Computed values

beta1-Cu₃Al, Cd at the Al position, 1/8 substitution / LDA / electronic DOS in a window of about ±0.4 eV centered on the Fermi energy: 0.261 states/eV per atom
pentavanadium octasulfide (V₅S₈) [C2/m, No. 12] / PBEsol (remark: doubtful: the moment doesn't fit the electron count, so bands are partly filled on this k-mesh) / electronic DOS in a window of about ±0.4 eV centered on the Fermi energy: 0.662 states/eV per atom / degree of spin polarisation around E_F: 18.43 % / maximum local spin moment: 1.361 Bohr magnetons; vs measured: ordered moment 1.5 μB (for V, neutron diffraction)
Hf₂TaS₃Te₃, P at the Te position (site 2 of 3) in a sheet, 1/9 substitution / r²SCAN / electronic DOS in a window of about ±0.4 eV centered on the Fermi energy: 0.320 states/eV per atom
Sc₄GaN₃ [P6₃/mmc, No. 194], S at the N position (site 1 of 2), doped with 16.7% sulfur / r2SCAN+SOC / electronic DOS in a window of about ±0.4 eV centered on the Fermi energy: 0.290 states/eV per atom
LaPt₅Sb [P1̄, No. 2] / r²SCAN / electronic DOS in a window of about ±0.4 eV centered on the Fermi energy: 0.510 states/eV per atom
Co₄Pd₃ [P3m1, No. 156] / HISS (remark: doubtful: the cells may be in different spin or electronic states, so their differences needn't come from the stated change) / electronic DOS in a window of about ±0.4 eV centered on the Fermi energy: 0.347 states/eV per atom / degree of spin polarisation around E_F: -36.85 % / maximum local spin moment: 2.317 Bohr magnetons
Sr₂Au₆Ge₃ [P31m, No. 157], Zn at the Au position (3-fold site), 1/18 substitution / r²SCAN / electronic DOS in a window of about ±0.4 eV centered on the Fermi energy: 0.368 states/eV per atom
TiAlN [I4̄m2, No. 119] / HISS / electronic DOS in a window of about ±0.4 eV centered on the Fermi energy: 0.331 states/eV per atom
ZrTi₆N₇ [I4/mmm, No. 139] / optB88-vdW / electronic DOS in a window of about ±0.4 eV centered on the Fermi energy: 0.431 states/eV per atom
AgGa₃Al [P6₃mc, No. 186], neutral Ag vacancy defect, 40 atoms/cell / HSE06 (remark: doubtful) / electronic DOS in a window of about ±0.4 eV centered on the Fermi energy: 0.294 states/eV per atom
Mg₂TiPd₉ [P4/mmm, No. 123] / optB88-vdW / electronic DOS in a window of about ±0.4 eV centered on the Fermi energy: 0.832 states/eV per atom
TaSn₃SSe₇ [Pm, No. 6], neutral Se vacancy defect (site 3 of 7), 24 atoms/cell / rVV10 / electronic DOS in a window of about ±0.4 eV centered on the Fermi energy: 0.372 states/eV per atom
D03 triiron aluminide, Mo at the Al position, 1/8 substitution / PBEsol (remark: doubtful) / electronic DOS in a window of about ±0.4 eV centered on the Fermi energy: 0.995 states/eV per atom / degree of spin polarisation around E_F: -16.87 % / total spin moment m_s of the cell: 44.53 Bohr magnetons / maximum local spin moment: 2.440 Bohr magnetons
ordered Pt₂Ge₀.₅Si₀.₅ [P4/mmm, No. 123], As at the Ge position, 1/4 substitution / MS0 / electronic DOS in a window of about ±0.4 eV centered on the Fermi energy: 0.266 states/eV per atom
Au₄InBi [Cmcm, No. 63] / HISS (remark: doubtful) / electronic DOS in a window of about ±0.4 eV centered on the Fermi energy: 0.308 states/eV per atom
La₂Pt₂Ge₃ [P2₁/m, No. 11], Ca at the La position (9-fold site), 1/8 substitution / r²SCAN / electronic DOS in a window of about ±0.4 eV centered on the Fermi energy: 0.383 states/eV per atom
ZrRh2Cu [Fm-3m] / PBEsol / electronic DOS in a window of about ±0.4 eV centered on the Fermi energy: 0.726 states/eV per atom
NiZn₂Al₆ [P31m, No. 157], neutral Zn vacancy defect, 27 atoms/cell / r2SCAN+rVV10 / electronic DOS in a window of about ±0.4 eV centered on the Fermi energy: 0.345 states/eV per atom
La₄InCl₅ [P1̄, No. 2], S at the Cl position (site 2 of 3), 1/20 substitution / HSE06 / electronic DOS in a window of about ±0.4 eV centered on the Fermi energy: 0.318 states/eV per atom
Ca6RhPt [Amm2] / HISS / electronic DOS in a window of about ±0.4 eV centered on the Fermi energy: 0.477 states/eV per atom
Fe₃Co₄NiB₄ [Cmm2, No. 35], Ag at the Fe position (next to 4 B, 8 Co, 1 Fe and 2 Ni), 1/9 substitution / r2SCAN+rVV10 / electronic DOS in a window of about ±0.4 eV centered on the Fermi energy: 0.575 states/eV per atom / degree of spin polarisation around E_F: -56.24 % / total spin moment m_s of the cell: 35.5 Bohr magnetons / maximum local spin moment: 2.655 Bohr magnetons
dihafnium sulfide (Hf₂S) [P6₃/mmc, No. 194], Sb at the Hf position, 1/16 substitution / HSE06 / electronic DOS in a window of about ±0.4 eV centered on the Fermi energy: 0.332 states/eV per atom
Mg₆La₂Si₃ [P31m, No. 157], Zr at the La position, 1/12 substitution / r²SCAN / electronic DOS in a window of about ±0.4 eV centered on the Fermi energy: 0.215 states/eV per atom
Pb₄Si₄Ge₅C₃ [Imm2, No. 44] / LDA / electronic DOS in a window of about ±0.4 eV centered on the Fermi energy: 0.315 states/eV per atom